Calculated properties

With DFT-LDA, we obtain for indium(II) telluride (No. 12) a K0 of 30 GPa. When InTe (I4/mcm) is measured, the bulk modulus is 28.7 GPa (high-pressure diffraction).
With PET-OMat-S (machine-learned potential), we obtain for Mn3Ni3Cd2C2 (No. 99) a K0 of 132 GPa.
Calculations on Ca2OsH6 (Fm-3m) with MACE-MPA-0 (machine-learned potential) yield a K0 of 61 GPa.
Calculations on YGaN2 (No. 123) (pressurized to 3 GPa) with PET-OMAD-S (machine-learned potential) yield a K0 of 180 GPa.
With CHGNet 0.3.0 (machine-learned potential), we obtain for CrMoO6 (No. 123) a K0 of 151 GPa.
Calculations on ordered Ga0.75In0.25Sb (No. 215) with PET-OMAD-S (machine-learned potential) yield a K0 of 48 GPa.
With DFT (PBEsol), we obtain for Li3In (No. 225) (keeping the Li3Hg lattice) a K0 of 33 GPa.
Calculations on nickel (No. 225) with EAM (force field) yield a K0 of 181 GPa. In experiments on it, the bulk modulus is 183 GPa (isothermal).
Calculations on Ti (Fm-3m) with DFT (PBE) yield a K0 of 110 GPa. Measurements on Ti (α (hcp), P63/mmc) find a bulk modulus of 108.4 GPa (293 K).
Calculations on BaSnZr2O6 (No. 25) with MACE-MPA-0 (machine-learned potential) yield a K0 of 132 GPa.
With SevenNet-0 (machine-learned potential), we obtain for BaSrZr2O6 (Fm-3m) a K0 of 155 GPa.
With SevenNet-0 (machine-learned potential), we obtain for copper aluminium ditelluride (No. 156) a K0 of 48 GPa.
Calculations on cubic perovskite potassium germanium triiodide with PET-MAD-S 1.6 (machine-learned potential) yield a K0 of 19 GPa.
With rev-vdW-DF2, we obtain for BaBrI (No. 156) a K0 of 12 GPa.
Calculations on LiPb (P4/mmm) with r2SCAN meta-GGA yield a K0 of 36 GPa.
With r2SCAN meta-GGA, we obtain for Ni2AgSn (No. 225) a K0 of 151 GPa.
With EAM (force field), we obtain for FeCoNi (I4mm) a K0 of 153 GPa. When FeCoNi (alloy, Fm-3m) is measured, the bulk modulus is 177 GPa (from single-crystal sound velocities).
Calculations on ordered Ba0.75Ca0.25MnO3 (No. 164) with PET-OMat-S (machine-learned potential) (remark: not the ground state) yield a K0 of 111 GPa.
With DFT (PBEsol), we obtain for LiBiO3 (R-3c) a K0 of 116 GPa.
Calculations on scandium orthoaluminate (No. 161) with MACE-MPA-0 (machine-learned potential) yield a K0 of 180 GPa. As measured, ScAlO3 (GdFeO3-type perovskite, Pnma) has a bulk modulus of 218 GPa (isothermal, from high-pressure compression).
Calculations on CaY6Li (No. 187) with vdW-DF2 yield a K0 of 33 GPa.
Calculations on wurtzite mercury(II) sulfide (keeping the CdS lattice) with DFT (PBEsol) yield a K0 of 71 GPa. In experiments on unstrained HgS (phase not stated), the bulk modulus is 68.6 GPa.
With DFT-LDA, we obtain for ThPt3 (No. 221) a K0 of 214 GPa.
With DFT (PBE), we obtain for NaBeAs (No. 216) a K0 of 57 GPa.